First-principles data

ScNiSn (F-43m) by r²SCAN => energy of formation -0.66 eV per atom
SnZn2GeP4 (#82) by r²SCAN => energy of formation -0.29 eV per atom
Al2Ga3N2SbP2 (#8) by PET-OMat-S (machine-learned potential) => energy of formation -0.34 eV per atom
NbTa2ZrN4 (#187) by GGA-PBEsol => energy of formation -1.43 eV per atom
AlMn2O6 (#162) by r²SCAN => energy of formation -2.16 eV per atom
Pd4Pt4Fe (#139) by r²SCAN => energy of formation -0.15 eV per atom
Cu2GeSe3 (#36) by GGA-PBEsol => energy of formation -0.22 eV per atom [measured: Cu2GeSe3 (Cc): formation enthalpy = -173.9 kJ/mol (powder, 298 K, EMF with a solid Cu+ electrolyte)]
TiTa2Si2Ge4 (C2) by GGA-PBEsol => energy of formation -0.46 eV per atom
NbTi3C2N2 (#160) by r²SCAN => energy of formation -1.37 eV per atom
MoTaS2Se2 (#10), 2D slab, 1-layer slab by rev-vdW-DF2 => energy of formation -0.84 eV per atom
AgAuScY (#99) by GGA-PBEsol => energy of formation -0.59 eV per atom
Co2Sc5 (#15) by r2SCAN+rVV10 (remark: doubtful: it includes the strain energy of another functional's geometry) => energy of formation -0.16 eV per atom